{"compound": "IrPt2Zn", "space_group": "P4/mmm", "method": "r2SCAN meta-GGA", "phonon-limited resistivity at 300 K [μΩ cm]": 12}
{"compound": "SnSi2Ge3", "space_group": "I-4m2", "method": "r2SCAN meta-GGA", "volume [Å³/atom]": 24}
{"compound": "Ag2Cu", "space_group": "I4/mmm", "method": "r2SCAN meta-GGA", "density [g/cm³]": 10.06, "mean distance to the nearest neighbour [Å]": 2.700, "lattice constant a [Å]": 2.820, "lattice constant c [Å]": 11.59, "mean distance from the Ag site to its 12 nearest neighbours [Å]": 2.819}
{"compound": "3R-NbS2", "space_group": "R3m", "system": "-1% biaxial strain in the (0001) plane", "experiment": "unstrained NbS2 (P63/mmc): band gap 0 eV (a metal, no gap)", "method": "OFR2", "calculated band gap [eV]": 0.0}
{"compound": "Sc3Pd2Au", "space_group": "P4/mmm", "method": "DFT-LDA", "density of states within about 0.2 eV of the Fermi level [states/eV per atom]": 0.743}
{"compound": "skippenite (Bi2Se2Te)", "system": "(0001)-plane biaxial strain: -1.5%", "experiment": "unstrained Bi2Se2Te (rhombohedral tetradymite-type, R-3m): highest zone-centre phonon 159 cm⁻¹ (300 K, polarised micro-Raman)", "method": "r²SCAN+D3(BJ)", "remark": "without LO-TO splitting", "top optical phonon [cm-1]": 178}
{"compound": "magnesia (MgO)", "space_group": "P6_3/m", "experiment": "MgO (periclase): formation enthalpy -143.81 kcal/mol (single crystal, 298.15 K, macrocrystal)", "method": "HSE06 hybrid DFT", "remark": "doubtful: it includes the strain energy of another functional's geometry", "energy of formation [eV/atom]": -2.6}
{"compound": "YIrCoSi2", "space_group": "I-4m2", "method": "r2SCAN meta-GGA", "volume [Å³/atom]": 16}
{"compound": "W2NbSb", "space_group": "P4_2/mmc", "method": "DFT-LDA", "density of states within about 0.2 eV of the Fermi level [states/eV per atom]": 0.516}
{"compound": "V6WSi", "space_group": "Pm-3", "method": "HSE12", "calculated band gap [eV]": 0.0}
{"compound": "B8 barium monoxide", "system": "(11-20)-plane biaxial strain: -3%", "method": "rigid-ion Morse (force field)", "volume [Å³/atom]": 20}
{"compound": "Cd3Zn2S4Te", "space_group": "R3m", "method": "r2SCAN meta-GGA", "mean electron mass [m_e]": 0.15}
{"compound": "CdHg2ZnTe2S2", "space_group": "Cm", "method": "r2SCAN meta-GGA", "energy of formation [eV/atom]": -0.4}
{"compound": "TiSi4C5", "space_group": "I-4m2", "method": "r2SCAN meta-GGA", "remark": "doubtful", "mean electron mass [m_e]": 1.65}
{"compound": "Sn2GeSi", "space_group": "P-4m2", "system": "at p = 8 GPa", "method": "DFT (PBEsol)", "remark": "doubtful: the gap is so narrow that the bands may be crossed or inverted", "calculated smallest direct gap [eV]": 0.307}
{"compound": "BaSn2Ge2", "space_group": "I4/mmm", "method": "DFT-LDA", "volume [Å³/atom]": 27}
{"compound": "SrMgZnGa2", "space_group": "I-4m2", "system": "at p = 2 GPa", "method": "DFT (PBEsol)", "density of states within about 0.2 eV of the Fermi level [states/eV per atom]": 0.410}
{"compound": "Ga2Al2N3P", "space_group": "Cmm2", "method": "TPSSh", "calculated band gap [eV]": 0.7}
{"compound": "CaTlInBr4", "space_group": "Cm", "method": "DFT-LDA", "hole mass (harmonic mean over directions) [m_e]": 1.296, "highest zone-centre vibration of the computed cell [cm⁻¹]": 214.8, "energy of mixing from CaTl2Br4 and CaIn2Br4 in the C2/m structure [meV/atom]": 0.326}
{"compound": "Zr3RhIn3Ge2", "space_group": "P-62m", "method": "MS-PBEl", "density of states within about 0.2 eV of the Fermi level [states/eV per atom]": 0.835}
{"compound": "Ga2AlBAs4", "space_group": "R3m", "method": "PET-OMAD-S (machine-learned potential)", "energy of formation [eV/atom]": -0.1}
{"compound": "Cs2Pd2PtSe4", "space_group": "Fmmm", "system": "(010)-plane biaxial strain: -1.5%", "method": "PBE0", "calculated smallest direct gap [eV]": 2.711}
{"compound": "GaSF", "space_group": "R3m", "method": "HSE06+D3", "lattice constant a [Å]": 3.640, "lattice constant c [Å]": 15.23, "density [g/cm³]": 3.442, "mean distance to the nearest neighbour [Å]": 1.937}
{"compound": "Sn2Hg3Se2Te3", "space_group": "R3m", "method": "r2SCAN meta-GGA", "density of states within about 0.2 eV of the Fermi level [states/eV per atom]": 0.275}